Calculated properties

Q: What does r2SCAN give for Fe2MnGa (space group P4/mmm)?
A: The mean atomic volume is 12.6 A^3/atom.

Q: What does HSE06 give for TiTaRu4AlSi (space group R3m)?
A: The mean atomic volume is 13.8 A^3/atom.

Q: What does r2SCAN give for Zn3CdSb8O16 (space group P222, no. 16)?
A: The mean atomic volume is 16.1 A^3/atom.

Task: estimate the rev-vdW-DF2 result for YSnSi (space group Cmcm).
Answer: mean atomic volume 22.9 A^3/atom

Q: What does r2SCAN give for rock-salt LuSe (space group Fm-3m)?
A: The mean atomic volume is 22.0 A^3/atom.
In experiments on LuSe (Fm-3m), the volume is 21.67 Å³/atom (diffraction).

Q: What does r2SCAN+U give for ZnCo2O4 (space group Fd-3m)?
A: The mean atomic volume is 9.4 A^3/atom.

Q: What does r2SCAN give for ScCu2LuS4 (space group P3m1, no. 156)?
A: The mean atomic volume is 18.7 A^3/atom.

Task: estimate the r2SCAN result for VTiZn3N5 (space group P21, no. 4).
Answer: mean atomic volume 11.7 A^3/atom

Q: What does HSE06 give for BeP2 (space group C2/c, no. 15)?
A: The mean atomic volume is 15.7 A^3/atom.

Task: estimate the r2SCAN result for ThPd3Se4 (space group Pm-3n, no. 223).
Answer: mean atomic volume 21.8 A^3/atom

Q: What does r2SCAN give for YMgAu4 (space group F-43m)?
A: The mean atomic volume is 19.9 A^3/atom.

Q: What does r2SCAN give for CaF2-type Al2Pt?
A: The mean atomic volume is 17.1 A^3/atom.
When it is measured, the volume is 17.20 Å³/atom (diffraction).